CrHfN3Nb (space group C2, #5) by PBEsol -> volume 10.2 Å³/atom
Ta4Fe5Ge (space group P4/mmm) by MACE-MPA-0 (machine-learned potential) -> volume 13.8 Å³/atom
KBiTi2O6 (space group R3) by LDA+U -> volume 12.0 Å³/atom
MgRh2S4 (space group Fd-3m, #227) by PBEsol -> volume 18.1 Å³/atom
Fe2La9Sn3 (space group P-3m1, #164) by PET-OMat-S (machine-learned potential) -> volume 30.5 Å³/atom
Cl2HY (space group P63/mmc, #194), uniaxial strain ∥ [1-100]: -0.5% by HSE06+D3(BJ) -> volume 18.7 Å³/atom
AuI4Tl (space group C2/m, #12) by r²SCAN+rVV10 -> volume 39.4 Å³/atom
Hf5Ga2C3 (space group R-3m), -1.6% biaxial strain in the (10-10) plane by r2SCAN -> volume 15.1 Å³/atom
Sb2Se2Te (space group R-3m, #166) by HSE06+D3 -> volume 28.7 Å³/atom; vs expt.: Sb2Se2Te (R3m): volume 28.79 Å³/atom (diffraction)
Cu3NbTi2 (space group Amm2, #38) by PBEsol -> volume 14.2 Å³/atom
CuFe2Se4 (space group C2/m, #12) by HISS (remark: doubtful: it relaxed to a cell whose proportions differ from the given one's by over 8%) -> volume 19.2 Å³/atom
CaAgGa3 (space group I-4m2) by HSE06 -> volume 20.2 Å³/atom
HfZrNi2Au (space group Cmmm), +2% biaxial strain in the (001) plane by PBEsol -> volume 15.9 Å³/atom
C4PV4W (space group R-3m, #166) by HSEsol -> volume 9.8 Å³/atom
LiO6Ti2Y (space group R3, #146), uniaxial strain ∥ [11-20]: +1% by PET-MAD-S 1.6 (machine-learned potential) -> volume 10.9 Å³/atom
CrIr3 (space group Pm-3m), +0.75% uniaxial strain along [111] by PBEsol -> volume 13.5 Å³/atom
PbRu2S6 (space group P-31m, #162), at 4 GPa by HISS -> volume 17.7 Å³/atom
beta1-Ni3Si by MACE-MPA-0 (machine-learned potential) -> volume 10.8 Å³/atom
O3PbV (space group P21/m, #11), magnetic ordering: ferromagnetic by r2SCAN -> volume 14.8 Å³/atom; vs expt.: O3PbV (P4mm): volume 13.53 Å³/atom (300 K, diffraction)
IrNiSr (space group Imma, #74) by r2SCAN -> volume 17.8 Å³/atom
GaIn7Sb8 (space group P-4m2, #115), uniaxial strain ∥ [110]: +1.6% by PBEsol -> volume 34.1 Å³/atom
AgCd2GaSe4 (space group Cm, #8), under biaxial strain of -1% in the (010) plane by r2SCAN -> volume 26.7 Å³/atom
C3N2Ti6 (space group C2/m, #12) by r2SCAN -> volume 10.8 Å³/atom
AsTe (space group Fm-3m, #225) by AM05 -> volume 25.7 Å³/atom
KLaSn2O6 (space group P4/mmm), -1.2% uniaxial strain along [100] by MACE-MPA-0 (machine-learned potential) -> volume 13.7 Å³/atom
GaSb (space group I-4m2, #119) by r2SCAN -> volume 23.4 Å³/atom
AsPdRh (space group P4/nmm, #129) by r2SCAN -> volume 15.5 Å³/atom
Fe4Ni2PdPt (space group Cmmm, #65), at 10 GPa by r2SCAN -> volume 12.0 Å³/atom
laitakarite (Bi4Se3), uniaxial strain ∥ [11-20]: +2.4% by r²SCAN+D3(BJ)-ATM -> volume 31.0 Å³/atom; vs expt.: unstrained Bi4Se3 (R-3m): volume 30.08 Å³/atom (diffraction)
HfO10Ti2Zr2 (space group R3m, #160), at 5 GPa by PBEsol -> volume 9.9 Å³/atom
AgScSe2 (space group P3m1) by r2SCAN -> volume 23.9 Å³/atom
Cl6CsTaTl (space group P3m1, #156), under biaxial strain of +1.5% in the (0001) plane by r²SCAN-L -> volume 29.0 Å³/atom